Simulation summary

Al₃AsSb₂ (P3m1), at 2 GPa by PET-OMAD-S (machine-learned potential) → volume 26.1 Å^3/atom
Zn₂BeS₃ (Imm2), at 9 GPa by r2SCAN+D3(BJ)-ATM → lowest zone-center optical phonon frequency (negative if imaginary) 87.32 cm^-1, orientationally averaged electronic relative permittivity εr,∞ 5.412, orientationally averaged refractive index in the long-wavelength limit 2.326
W4GeSi7 (P4mm) by MACE-MPA-0 (machine-learned potential) → B0 294 GPa
CaRhAl4Si2 (P4/mmm) by HSE06 → lowest zone-center optical phonon frequency (negative if imaginary) 102.6 cm^-1
Ga₃BP₃As (Amm2), on the lattice of Ga3BP3Sb by PBEsol → lowest zone-center optical phonon frequency (negative if imaginary) 82.64 cm^-1
SrSiAs₂ (I4̄2d) by GLLB-SC → harmonic mean of the directional hole effective masses 0.323 mₑ
Al₂STe₂ (Imm2) by MGGAC → electron band mass 0.40 mₑ
BaAg2HfSe3S (P1) by PBEsol → volume 26.3 Å^3/atom
BeCd₂MgSe₄ (Pm) by PET-MAD-S 1.6 (machine-learned potential) (remark: without LO-TO splitting) → highest phonon wavenumber at q = 0 (without LO–TO splitting) 470 cm^-1
Zr2Ti2Pd3PtSi4 (Fmm2) by PET-OMat-S (machine-learned potential) → G_Hill 61.24 GPa, E_Hill 160.2 GPa, frequency of the highest optical mode at Γ in the computed cell 327.7 cm^-1, mixing energy relative to ZrTiPt₂Si₂ and ZrTiPd₂Si₂ in the P4̄m2 structure 2.032 meV atom⁻¹, νH 0.308, polycrystalline longitudinal elastic wave velocity vl 5.624 km s⁻¹
tetragonal TiPbO₃, +0.75% uniaxial strain along [110] by PBEsol → volume 12.6 Å^3/atom [expt.: unstrained TiPbO3 (P4mm): volume = 12.68 Å³/atom (298 K, diffraction)]
GaIr₂Hf (I4/mmm) by MS0 → volume 15.2 Å^3/atom
Pt₂MgSi (I4/mmm) by r2SCAN → density of states within about 0.2 eV of the Fermi energy 0.660 states/eV per atom, average electron speed at the Fermi level 4.404 10⁵ m/s, ħω_p (directional average) 6.407 eV, basal-plane Drude plasma energy ħω_p 5.086 eV, intraband plasma energy for polarisation parallel to the c axis 8.450 eV, ρ × λ (directional average) 8.857 10⁻¹⁶ Ω m²
Pb₂VI₆ (C2/m) by PBEsol+SOC → net magnetic moment μ 0.33 μ_B/atom
ZnO (P3m1) by SevenNet-0 (machine-learned potential) → lowest zone-center optical phonon frequency (negative if imaginary) 55.52 cm^-1
Ca2SnGeSe4 (P2/m), -2.25% biaxial strain in the (001) plane, other dimensions held by HSE06 → calculated E_gap 1.50 eV